PBEsol gives an atomically thin sheet of PdTaNbS₆ an E_vac − EF of 5.61 eV.
rVV10 gives Sn2BiBr (space group Amm2) (at 1.5 GPa) a computed band-gap energy of 0.00 eV.
PBE predicts that ordered AlP₀.₂₅As₀.₇₅ (space group Cm, no. 8) has a hole effective mass (harmonic mean over directions) of 0.257 m_0, a shear modulus (VRH average) of 41.58 GPa, an isotropic Young's modulus in the Voigt–Reuss–Hill (VRH) scheme of 104.4 GPa, an isotropic Poisson ratio (VRH) of 0.255 and a Vickers hardness HV from an empirical formula of 6.279 GPa.
PET-MAD-S 1.6 (machine-learned potential) predicts that NaCuAs (space group P6₃/mmc, no. 194) has a lowest ω_opt(Γ) (< 0 if imaginary) of 44.86 cm-1.
PBEsol predicts that In₄GaAlP₆ (space group Cm, no. 8) (-1.5% [100] uniaxial strain) has a hole effective mass (harmonic mean over directions) of 0.181 m_0, an E_strain of 1.203 meV per atom and an applied uniaxial stress (σ > 0 for tension) of -1.017 GPa.
r²SCAN+D4 gives Te-I an atomic volume of 34.6 A^3/atom. In the lab, it shows a volume of 33.94 Å³/atom (diffraction).
HSE06@PBE gives SnHfSiO₆ (space group P2, no. 3) (-2% equibiaxial strain in (001)) a computed band-gap energy of 5.19 eV.
PBEsol predicts that ZrTiN2 (space group C2/m) has a DOS near EF (about ±0.4 eV) of 0.398 states/eV per atom.
PET-OMAD-S (machine-learned potential) predicts that TiMn₂ Laves phase (-3% [11̄00] uniaxial strain) has an E_strain of 5.205 meV per atom and an applied uniaxial stress (σ > 0 for tension) of -4.674 GPa.
MACE-MPA-0 (machine-learned potential) gives Ba₂BiNbO₆ (space group P4/mmm, no. 123) a shear modulus (VRH average) of 49.59 GPa, an isotropic Young's modulus in the Voigt–Reuss–Hill (VRH) scheme of 128.7 GPa, a C11 of 215.6 GPa, a C12 of 53.24 GPa, a C13 of 51.00 GPa and a C33 of 210.0 GPa.
PBE gives Ta₃Ti₂C₅ (space group C2/m, no. 12) an atomic volume of 10.8 A^3/atom.
CHGNet 0.3.0 (machine-learned potential) gives an atomically thin sheet of GaSe (remark: without LO-TO splitting) a top zone-centre optical mode of 179 cm-1.
PBE predicts that NbSn₃S₆Se₂ (space group Cm, no. 8) has a computed band-gap energy of 0.00 eV.
BLYP gives OsPBi (space group Pmn2₁, no. 31) (remark: doubtful: it includes the strain energy of another functional's geometry) an enthalpy of formation of 0.09 eV per atom.
PBE gives ordered MgSe₀.₂Te₀.₈ (space group I4̄, no. 82) a CBM effective mass of 0.17 m_0.
PET-OMat-S (machine-learned potential) gives PtNi3Ge2Si2 (space group Pm) (-4.5% uniaxial strain along [001]) an atomic volume of 13.6 A^3/atom.
MACE-MPA-0 (machine-learned potential) gives ScAlO₃ (space group Cm, no. 8) a lowest ω_opt(Γ) (< 0 if imaginary) of 108.4 cm-1.
PBE gives a sheet of Hf2TaS2Se4 (+0.75% biaxial strain in its plane) a DOS near EF (about ±0.2 eV) of 0.314 states/eV per atom.
PBE predicts that LiCoF₄ (space group P2₁/c, no. 14) (-1% [010] uniaxial strain) has a cell parameter a of 5.537 Å, a cell length b of 4.689 Å, a unit-cell edge length c of 5.680 Å, a crystal density of 3.527 g/cm³, a mean NN distance of 1.924 Å and a minimum distance from F to its nearest neighbors of 1.839 Å. Measurements on LiCoF4 (P21/c) find a = 5.435, b = 4.653, c = 5.539 Å (170 K, neutron powder diffraction, on the paper's own axes).
PET-OMat-S+D3(BJ) (machine-learned potential) gives In₂GaAs₃ (space group P3m1, no. 156) (+3% equibiaxial strain in (0001)) an E_strain of 16.62 meV per atom and a mean in-plane stress σ∥ (positive = tensile) of 3.177 GPa.
PBEsol predicts that CuZn₅O₆ (space group P3m1, no. 156) (remark: doubtful) has a DOS near EF (about ±0.4 eV) of 0.243 states/eV per atom, a spin polarisation in the vicinity of the Fermi level of -18.83 % and a maximum spin magnetic moment on a single atom of 0.183 Bohr magnetons.
HSE06 gives CrZnTe2 (space group R-3m) (remark: not the ground state) a maximum spin magnetic moment on a single atom of 3.732 Bohr magnetons.
PET-OMat-S (machine-learned potential) gives NiAl (space group Pnma, no. 62) an enthalpy of formation of -0.56 eV per atom. Experiment gives NiAl (CsCl type, Pm-3m) a formation enthalpy of -28.3 kcal/mol (298 K).
MACE-MPA-0 (machine-learned potential) predicts that Bi2FeAlO6 (space group C2/m) has a lowest ω_opt(Γ) (< 0 if imaginary) of -182.6 cm-1.
vdW-DF-C09 predicts that CoZrN₂Cl (space group F222, no. 22) has a magnetic moment per atom of 0.00 μB per atom.
PBE predicts that LaCuO₂ (space group P3m1, no. 156) has an atomic volume of 17.0 A^3/atom. In the lab, LaCuO2 (R-3m) shows a volume of 18.10 Å³/atom (diffraction).
SevenNet-0 (machine-learned potential) gives ordered SnS₀.₆Te₀.₄ (space group I4/mmm, no. 139) a lowest ω_opt(Γ) (< 0 if imaginary) of -109.2 cm-1.
SevenNet-l3i5 (machine-learned potential) predicts that MnZnO2 (space group P3m1) (remark: without LO-TO splitting) has a top zone-centre optical mode of 467 cm-1.
PBE+D3(BJ) gives BiSbSe₂Te (space group R3m, no. 160) (+0.75% equibiaxial strain in (0001)) a strain perpendicular to the (0001) plane of -0.876 %.
vdW-DF2 predicts that BaSrTiRuO₆ (space group P4mm, no. 99) (-1.5% equibiaxial strain in (110)) has a DOS near EF (about ±0.2 eV) of 0.387 states/eV per atom.
GFN1-xTB (tight binding) gives Al2PAs (space group R3m) (remark: without LO-TO splitting) a top zone-centre optical mode of 393 cm-1.
HSE06 predicts that brookite TiO₂ (+2.4% equibiaxial strain in (001)) has a computed Eg (direct) of 3.724 eV. Experiment gives unstrained TiO2 (brookite, Pbca) a band gap of 3.2 eV (direct).